In experiments on unstrained SrRuO3 (Pnma), the ordered moment is 1.4 μB (for Ru, neutron powder diffraction). Within DFT-r2SCAN, tetragonal SRO in No. 140 (ε_biax = -0.5% in the (110) plane) is found to have a mean density of states in a window of roughly ±0.2 eV centred on E_F of 0.249 states/eV per atom, a spin polarization around the Fermi energy of -92.74 %, a highest spin magnetic moment among all atomic sites of 1.241 μB, an energy relative to the unstrained structure of 0.758 meV atom⁻¹ and a mean in-plane stress (negative in compression) of -2.062 GPa.
As measured, unstrained FeB (Pnma) has an ordered moment of 1.1 μB (for Fe, 4 K, magnetisation). Within DFT-HSE06, FeB in Cmcm (+6.75% shear strain between [100] and [001]) (remark: doubtful: the cells may be in different spin or electronic states, so their differences needn't come from the stated change) is found to have a mean density of states in a window of roughly ±0.2 eV centred on E_F of 0.259 states/eV per atom, a spin polarization around the Fermi energy of -23.54 %, a highest spin magnetic moment among all atomic sites of 2.937 μB, an energy relative to the unstrained structure of 17.60 meV atom⁻¹ and a shearing stress of 10.70 GPa.
orthorhombic MnGa in No. 63 (+1.2% shear deformation between [100] and [010]) was studied in DFT-r2SCAN, where its mean density of states in a window of roughly ±0.2 eV centred on E_F equals 0.537 states/eV per atom, its mean carrier speed at the Fermi energy equals 5.193 10⁵ m/s, its spin polarization around the Fermi energy equals -46.89 %, its highest spin magnetic moment among all atomic sites equals 3.565 μB, its energy relative to the unstrained structure equals 0.235 meV atom⁻¹ and its shearing stress equals 0.418 GPa.
Within DFT-r2SCAN, antiperovskite Er3InC (remark: not the ground state) is found to have a mean density of states in a window of roughly ±0.2 eV centred on E_F of 1.567 states/eV per atom, a spin polarization around the Fermi energy of -92.96 % and a highest spin magnetic moment among all atomic sites of 2.886 μB.